crystal  space group  case  functional  remark  result  observed
AlGa2P2Sb  Cm  -2% biaxial strain in the (100) plane  TPSSh  -  theoretical lowest direct bandgap 1.110 eV  -
Cd5 Mg2 S1 Te6  R3m  -  PET-OMat-S (machine-learned potential)  -  V/N 34 Å^3/atom  -
As1 B5 N3 P1  Imm2  -  DFT-PBEsol  -  formation energy from the elements -0.4 eV atom⁻¹  -
Ge2 Se3 Sn2 Te5  P1  -  DFT-PBEsol  -  formation energy from the elements -0.1 eV atom⁻¹  -
Rh2 Ti1  Cmmm  -  optB88-vdW  -  DOS near EF (about ±0.2 eV) 0.715 states/eV per atom  -
Al1 Ba2 O6 Ru1  Fm-3m  under +4.5% shear between [110] and [001]  HSE12  not the ground state  theoretical VBM–CBM gap 2.5 eV  -
Cd3 Mg3 Se1 Te5  P3m1  -  PET-MAD-S 1.6 (machine-learned potential)  without LO-TO splitting  highest Γ-point phonon frequency 284 cm^-1  -
Ga1 In3 S1 Se3  Cm  6 GPa  HSE06+D3(BJ)  -  V/N 23 Å^3/atom  -
rhombohedral perovskite lanthanum gallium oxide  -  ε_[0001] = -3%, uniaxial  PET-OMAD-S (machine-learned potential)  -  V/N 12 Å^3/atom  unstrained LaGaO3 (R-3c): volume = 11.91 Å³/atom (diffraction)
In1 Zn1 Zr2  P4/mmm  -  DFT (LDA)  -  formation energy from the elements -0.4 eV atom⁻¹  -
ordered CdSe0.125Te0.875  P-4m2  -  PET-OMat-S (machine-learned potential)  -  V/N 36 Å^3/atom  -
GaAl2N2P  Cm  -  MS0  -  theoretical lowest direct bandgap 0.691 eV  -
Li1 Rh1 Sn1 Zr1  F-43m  -  SevenNet-l3i5 (machine-learned potential)  -  formation energy from the elements -0.7 eV atom⁻¹  -
B1 Ca1 Ni3  P4mm  -  DFT-HSE06  -  bulk modulus B 131 GPa  -
Hg1 Mg1 Se5 Zn3  R3m  -  DFT-PBEsol  -  formation energy from the elements -0.7 eV atom⁻¹  -
In7 Sn2  P-31m  (11-20) in-plane biaxial strain of +1.6%  r2SCAN+SOC  -  theoretical VBM–CBM gap 0.0 eV  -